We ran EAM (force field) on NiMoTa₂ (space group P4/mmm, no. 123) and found that its lowest zone-centre optic mode frequency (negative when imaginary) is 98.60 cm^-1. We ran MACE-MPA-0 (machine-learned potential) on Nb₄B₂SnSe (space group P6̄m2, no. 187) (on the lattice of Nb4B2SnS) and found that its lowest zone-centre optic mode frequency (negative when imaginary) is 75.95 cm^-1. We ran DFT-PBEsol on WPt2 (space group I4/mmm) and found that its lowest zone-centre optic mode frequency (negative when imaginary) is 75.61 cm^-1. We ran DFT-PBEsol on ZnCaBaTe₃ (space group Cmcm, no. 63) (+4.5% shear strain between [001] and [100]) and found that its lowest zone-centre optic mode frequency (negative when imaginary) is 25.65 cm^-1, its average high-frequency dielectric constant is 7.676 and its zero-frequency electronic refractive index (directional average) is 2.771. We ran vdW-DF3-opt2 on GaCoFeTi (space group F4̄3m, no. 216) and found that its lowest zone-centre optic mode frequency (negative when imaginary) is 241.8 cm^-1. We ran EAM (force field) on B2 FeCo (space group Pm3̄m, no. 221) (-3% biaxial strain in the (111) plane) and found that its lowest zone-centre optic mode frequency (negative when imaginary) is 270.0 cm^-1. When CClF₃ (space group Cmc2₁, no. 36) (at 2 GPa) is calculated with MACE-MPA-0+D3(BJ) (machine-learned potential), the lowest zone-centre optic mode frequency (negative when imaginary) is 62.28 cm^-1. We ran DFT (r2SCAN) on Ga2SSeTe (space group Cm) and found that its lowest zone-centre optic mode frequency (negative when imaginary) is 52.34 cm^-1, its Tr(κL)/3 at 300 K is 6.471 W/(m·K) and its orientation-averaged phonon thermal conductivity at 300 K for isotopically pure material is 6.641 W/(m·K). When B8 AlAs (+2.4% biaxial strain in the (0001) plane) is calculated with GFN1-xTB (tight binding) (remark: doubtful: it relaxed to a cell whose proportions differ from the given one's by over 8%), the lowest zone-centre optic mode frequency (negative when imaginary) is 115.9 cm^-1. We ran DFT-PBEsol on SO2 (space group Ama2) and found that its lowest zone-centre optic mode frequency (negative when imaginary) is -83.86 cm^-1, its average high-frequency dielectric constant is 3.035 and its zero-frequency electronic refractive index (directional average) is 1.742. In experiments on SO2 (Aea2), the refractive index is 1.48 (film, at 670 nm, 85 K, two-angle laser interferometry). We ran MACE-MPA-0 (machine-learned potential) on AlMoNbTa (space group P4mm, no. 99) and found that its lowest zone-centre optic mode frequency (negative when imaginary) is 97.85 cm^-1. When Be₂KBO₃F₂ (space group R32, no. 155) is calculated with DFT (r2SCAN), the lowest zone-centre optic mode frequency (negative when imaginary) is 81.53 cm^-1, the average high-frequency dielectric constant is 2.147, the zero-frequency electronic refractive index (directional average) is 1.465 and the optical birefringence (extraordinary minus ordinary) is -0.080. When it is measured, the refractive index is 1.406 (single crystal, at 589.3 nm, along c, oil immersion) and the size of the birefringence is 0.0848 (single crystal, at 546 nm). When AlIn₂Y₂N₅ (space group R3̄m, no. 166) (+3% shear strain between [0001] and [11-20]) is calculated with DFT-PBEsol, the lowest zone-centre optic mode frequency (negative when imaginary) is 74.94 cm^-1, the average high-frequency dielectric constant is 8.925 and the zero-frequency electronic refractive index (directional average) is 2.987. We ran DFT-PBEsol on Ba2Ag2AsP (space group P-6m2) and found that its lowest zone-centre optic mode frequency (negative when imaginary) is 68.63 cm^-1. We ran PET-OMat-S (machine-learned potential) on Al₂MnV (space group F4̄3m, no. 216) (-1% uniaxial strain along [110]) and found that its lowest zone-centre optic mode frequency (negative when imaginary) is 191.1 cm^-1. When Zr2WNi (space group P4/mmm) is calculated with DFT (r2SCAN), the lowest zone-centre optic mode frequency (negative when imaginary) is 108.6 cm^-1.